## monoclinic Sm2Ta2O7Cl2 in #12
DD-r2SCANH results
remark: 4f levels left out
theoretical band gap: 5.5 eV

## rhombohedral Ta3C2Sb2 in #166
r2SCAN results
density: 10.93 g/cm³
energy above competing phases: 90 meV/atom
cohesive energy: 6.69 eV/atom
states at Fermi level: 0.37 per eV per atom

## orthorhombic strontium tellurate in #60
r2SCAN results
mean surface energy of the equilibrium shape: 0.70 J/m²
share of the equilibrium shape on its main form of face: 38 %
flatness of the equilibrium shape: 1.15
elongation of the equilibrium shape: 1.01
sphericity of the equilibrium shape: 0.92
formation energy of a 5 nm particle: -1.875 eV per atom

## triclinic In2SiS3 in #2, neutral S vacancy, S-rich conditions
r2SCAN+rVV10 results
defect formation energy: 2.3 eV

## tetragonal Tl2Mg4Cd2Te7 in #119
r2SCAN results
theoretical band gap: 1.2 eV

## Cd4ZnTe5 in R3m
r2SCAN+rVV10 results
net moment: 0.0 μB/atom

## tetragonal Ba8O7(O2) in #127
r2SCAN results
density: 5.87 g/cm³
energy above competing phases: 22 meV/atom
cohesive energy: 5.08 eV/atom

## tetragonal Sr5Bi3O in #140
r2SCAN+rVV10 results
volume: 33 Å³/atom

## epsilon-triiron carbide
r2SCAN results
volume: 10 Å³/atom
lab value: Fe3C (Pnma): volume 9.66 Å³/atom (40 K, diffraction)

## hexagonal RbNbSeS in #186
HSE06 results
theoretical band gap: 1.2 eV

## hexagonal InGa3SeS3 in #194
HSE06 results
net moment: 0.0 μB/atom

## orthorhombic zinc chromate(VI) in #63
HSE06 results
theoretical least direct gap: 3.34 eV

## Hf4Ti11WO32 in P1
HSE06 results
remark: the magnetic order is undecided
largest atomic moment: 0.76 μB
magnetisation: 0.05 T

## Li3Mg5Ti14Si2O32 in P1
r2SCAN+U results
bulk modulus: 141 GPa

## BaSnSb2 in I4/mcm
r2SCAN+rVV10 results
volume: 33 Å³/atom

## monoclinic KSbS2 in #15
the study of doping limits (r2SCAN, against HSE06's band edges) results
n-type doping limit below the conduction-band bottom: 0.46 eV